DFT results

a learned potential, on slabs that it relaxed and DFT didn't gives CsLa2Ni4As4O2 (I4/mmm) an area-weighted surface energy of the Wulff shape (MLIP-relaxed slabs, no DFT relaxation) of 0.70 J/m², a percentage area of the dominant form in the equilibrium habit, from slabs optimised with a machine-learned interatomic potential and not DFT of 36 %, a Wulff shape flatness (MLIP-relaxed slabs, no DFT relaxation) of 2.16, a Wulff shape elongation (MLIP-relaxed slabs, no DFT relaxation) of 1 and a Wulff particle sphericity Ψ (surface slabs relaxed by a machine-learning force field, not DFT) of 0.84.

When Bi4Ge3O12 (I-43d) is measured, the band gap is 4.1 eV (eulytite, 298 K, approximate value). DFT-HSE06 gives eulytine-type Bi4Ge3O12 a computed E_gap of 5.0 eV.

r²SCAN+rVV10 gives RbVN2 (C2/c) a volumetric mass density of 3.80 g/cm^3, an E_compound − E_competing phases of 28 meV per atom and a cohesive energy of 4.80 eV atom⁻¹.

Experiment gives CO2 (solid, Pa-3) a density of 1.565 g/cm³ (193 K). r²SCAN+rVV10 gives CO2 (Cmce) a volumetric mass density of 1.81 g/cm^3, an E_compound − E_competing phases of 9 meV per atom and a cohesive energy of 5.84 eV atom⁻¹.

DFT-r2SCAN gives Sr3SnSeS3 (Pm-3m) a ΔH_f of -1.9 eV atom⁻¹.

DFT-HSE06 predicts that AgCuBeGeTe4 (I-4) has an average volume per atom of 27 Å^3/atom.

DFT-r2SCAN gives LiSr2TaN3F (Pbca) a ΔH_f of -1.8 eV atom⁻¹.

DFT-HSE06 predicts that SrCaBN2Cl (Pnma) has a computed lowest direct bandgap of 4.20 eV.

DFT-r2SCAN predicts that Ga2GeO5 (P-6) has a ΔH_f of -1.9 eV atom⁻¹.

Measurements on CaO (rock salt, Fm-3m) find a bulk modulus of 112.5 GPa (298 K, adiabatic, from single-crystal elastic constants, ultrasonic pulse). DFT-r2SCAN predicts that CaO (P63/mmc) has a bulk modulus B_0 of 114 GPa.

DFT-r2SCAN gives the (101) surface of Ba4AgCu3S4F4 (P-42m) a surface energy of 0.5 J/m².

DFT-r2SCAN gives the (01-12) surface of Li7AgCo8C32O32 (R3m) (no spin) a surface energy of 0.2 J/m².

In the lab, Fe2(SO4)3 (R-3) shows a volume of 12.77 Å³/atom (diffraction). DFT-r2SCAN predicts that Fe2(SO4)3 (R-3) has an average volume per atom of 13 Å^3/atom.

HSEsol predicts that Al2WO6 (P42/mnm) has a computed E_gap of 3.1 eV.

DFT-HSE06 predicts that C6H12P6O2N8Cl6 (P-1) has a computed E_gap of 5.5 eV.

r²SCAN+U predicts that CrBO3 (R-3c) (remark: the magnetic order is undecided) has a maximum magnetic moment on an individual atom of 2.49 μ_B, a μ_0M of 0.81 T and an energy change from FM to the most stable non-FM ordering of 0.0 meV per magnetic atom.

r²SCAN+rVV10 predicts that RbTi10O3N8 (R-3m) has a volumetric mass density of 5.43 g/cm^3, an E_compound − E_competing phases of 46 meV per atom, a cohesive energy of 6.59 eV atom⁻¹ and a total density of states (TDOS) at E_F of 0.44 per eV per atom.

DFT-HSE06 predicts that KTbCl4 (P4/nbm) (remark: 4f levels left out) has a computed lowest direct bandgap of 4.79 eV.

In the lab, BaF2 (fluorite, Fm-3m) shows a surface energy of 0.28 J/m² (controlled cleavage). DFT-r2SCAN gives the (001) surface of orthorhombic BaF2 (Pnma) a surface energy of 0.5 J/m².

r²SCAN+rVV10 predicts that PbSn3Te4 (Pm-3m) has a rigidity modulus of 29 GPa and an elastic modulus (E) of 72 GPa.

DFT-r2SCAN predicts that GdMgAlO4 (P21/c) has a ΔH_f of -3.3 eV atom⁻¹.

r²SCAN+rVV10 gives CsAuIn4 (P4/nmm) a ΔH_f of -0.3 eV atom⁻¹.

DFT-r2SCAN predicts that NiGaGe (Cmce) has a volumetric mass density of 7.73 g/cm^3, an E_compound − E_competing phases of 59 meV per atom, a cohesive energy of 4.03 eV atom⁻¹ and a total density of states (TDOS) at E_F of 0.31 per eV per atom.

DFT-HSE06 predicts that K2CuAlF6 (Fm-3m) has a computed E_gap of 3.8 eV.